v2-sregTM predicts that tetragonal GdNbO4 has a largest spin moment on one atom of 6.792 μB.
PBEsol predicts that Y3Tl [No. 221] has a volume of 27 Å³ per atom.
PET-OMat-S (machine-learned potential) predicts that MnSi6 [No. 63] (remark: without LO-TO splitting) has a top optical phonon of 533 cm⁻¹.
WC gives Cs2MnF4 [I4/mmm] a volume of 19 Å³ per atom.
PBEsol predicts that CsMg2Ca2As3 [No. 47] has a mean electron mass of 0.17 electron masses.
BEEF-vdW gives TiMnAg6 [P4/mmm] (on the lattice of TiMnPd6) a net moment of 0.8 μB per atom.
HSE06 predicts that A15 Mo3Si [No. 223] (remark: doubtful) has a density of states within about 0.2 eV of the Fermi level of 0.372 states/eV per atom.
r2SCAN predicts that PbCuF4 [C2/m] has a transverse speed of sound in a polycrystal of 1.835 km/s and an elastic Debye temperature of 246.9 K.
PBEsol predicts that Cr2Ir2Co2GaSi [P-4m2] has a density of states within about 0.2 eV of the Fermi level of 0.559 states/eV per atom, a spin polarisation near the Fermi level of 98.07 %, a largest spin moment on one atom of 2.381 μB, an orbital moment of the most magnetic element of 0.038 μB, a shear modulus (Hill average) of 75.91 GPa and a Young's modulus (Hill average) of 206.6 GPa.
PET-MAD-S 1.6 (machine-learned potential) predicts that SnHg4SeTe4 [No. 139] has a lowest optical phonon at the zone centre (negative if imaginary) of -59.83 cm⁻¹.
PET-OMat-S (machine-learned potential) gives Co2AgGe4 [No. 166] (remark: without LO-TO splitting) a top optical phonon of 239 cm⁻¹.
MN12-SX predicts that 2H-WTe2 [No. 194] (-1.5% [11-20] uniaxial strain) has a reflectance at 589 nm of 41.50 %, a refractive index at 589 nm of 4.373, an extinction coefficient at 589 nm of 1.016, a refractive index at 193 nm of 1.575 and an extinction coefficient at 193 nm of 2.452.
TM predicts that TiPt2Al4 [No. 166] (remark: doubtful: it includes the strain energy of another functional's geometry) has an energy of formation of -0.8 eV per atom.
PET-OMat-S (machine-learned potential) predicts that Ba5Al6 [No. 187] has an elastic constant C44 of 9.74 GPa, a Poisson's ratio (Hill average) of 0.275, a longitudinal speed of sound in a polycrystal of 3.369 km/s, a transverse speed of sound in a polycrystal of 1.878 km/s and an elastic Debye temperature of 194.7 K.
rev-vdW-DF2 gives TiZrSnS6 [No. 146] a volume of 22 Å³ per atom.
HSE06+D3(BJ) predicts that C18H10Cl2O2S2 [No. 2] has a calculated smallest direct gap of 2.018 eV. Measurements on it find an optical gap of 2.08 eV (295 K, optical spectroscopy).
HSE06 predicts that Ta2TiSi2C5 [No. 156] (at 5 GPa) has a density of states within about 0.2 eV of the Fermi level of 0.188 states/eV per atom.
r2SCAN predicts that Zr4VCrN6 [No. 12] has a density of states within about 0.4 eV of the Fermi level of 0.314 states/eV per atom, a spin polarisation near the Fermi level of -9.77 % and a largest spin moment on one atom of 1.816 μB.
GFN1-xTB (tight binding) gives ordered In0.5Ga0.5P [No. 156] a volume of 24 Å³ per atom.
MS-B86bl predicts that TiCoNi2Al4 [P4/mmm] has a density of states within about 0.2 eV of the Fermi level of 0.517 states/eV per atom.
r2SCAN gives Hg3Zn3SSe5 [No. 156] a volume of 26 Å³ per atom.
MS2 gives HfTaWN3 [P3m1] a density of states within about 0.2 eV of the Fermi level of 0.383 states/eV per atom.
r2SCAN+rVV10 predicts that ZrNbW4Cr2N4 [I4mm] (+2.4% uniaxial strain along [001]) has a density of states within about 0.4 eV of the Fermi level of 0.363 states/eV per atom.
SCAN gives double perovskite Sr2AlTaO6 (remark: doubtful: it includes the strain energy of another functional's geometry) an energy relative to the P4/mmm (form 1) structure of -48.31 meV/atom.